DFT results

PtNi2Al3 (P4/mmm) / HSEsol (remark: without LO-TO splitting) / highest-frequency Γ mode without LO–TO splitting 352 1/cm
cubic TiOsTe (F$\bar{4}$3m) / PET-OMat-S+D3(BJ) (machine-learned potential) / volume per atom 18.9 Å³ per atom
CoNbO3 (R-3) / GW (G0W0@r2SCAN) / theoretical E$_g$^dir 0.558 eV
monoclinic Pb$_2$CaSnTe$_4$ (P2/m) / GGA-PBEsol (remark: doubtful) / directionally averaged hole effective mass (harmonic mean) 0.075 m0
tetragonal MgCdSc$_8$Zr$_2$ (I4/mmm), (110) biaxial strain, ε = +1.6% / SCAN+rVV10 / N(E) within ~0.4 eV of E$_F$ 1.367 states/eV per atom
trigonal WMoSi$_2$C$_4$ (P3m1), +2% strain along [0001], no Poisson relaxation / r²SCAN (remark: without LO-TO splitting) / highest-frequency Γ mode without LO–TO splitting 782 1/cm
cubic AgCuSb (F$\bar{4}$3m) / PET-OMAD-S (machine-learned potential) / formation energy from the elements 0.04 eV/atom
trigonal CaAu$_2$Se$_2$ (P$\bar{3}$m1), lattice fixed to that of CaAg$_2$Se$_2$ / r²SCAN (remark: without LO-TO splitting) / highest-frequency Γ mode without LO–TO splitting 174 1/cm
Pd5Pt (P4/mmm) / HSE (remark: without LO-TO splitting) / highest-frequency Γ mode without LO–TO splitting 222 1/cm
InN (F-43m) / PET-MAD-S 1.6 (machine-learned potential) (remark: without LO-TO splitting) / highest-frequency Γ mode without LO–TO splitting 458 1/cm [experimental value: InN (F-43m): highest zone-centre phonon 457 cm⁻¹ (film, Raman scattering)]
RuAu3 (Cmmm) / optB86b-vdW / volume per atom 16.5 Å³ per atom
monoclinic ScGaN$_2$ (P2/m), (100) biaxial strain, ε = +1.2% / HSE / distance from gallium to the furthest atom in its first coordination sphere 2.225 Å / lattice strain Δd/d$_0$ of the (100) planes -0.777 %
NbZr2TiN4 (Pmm2) / SevenNet-l3i5 (machine-learned potential) / lowest zone-center optical phonon frequency (negative if imaginary) 149.7 1/cm
cubic TiAgCuSn (F$\bar{4}$3m), lattice fixed to that of TiRhCuSn / r²SCAN / average nearest-neighbor distance 2.714 Å / ⟨d⟩ from the Ag site to its 8 NNs 2.714 Å
Sr2YScAg2Se6 (Cm) / r2SCAN-L (remark: doubtful: it includes the strain energy of another functional's geometry) / formation energy from the elements -1.59 eV/atom
tetragonal Mg$_2$NbIn (P4/mmm) / PET-OMat-S (machine-learned potential) (remark: without LO-TO splitting) / highest-frequency Γ mode without LO–TO splitting 291 1/cm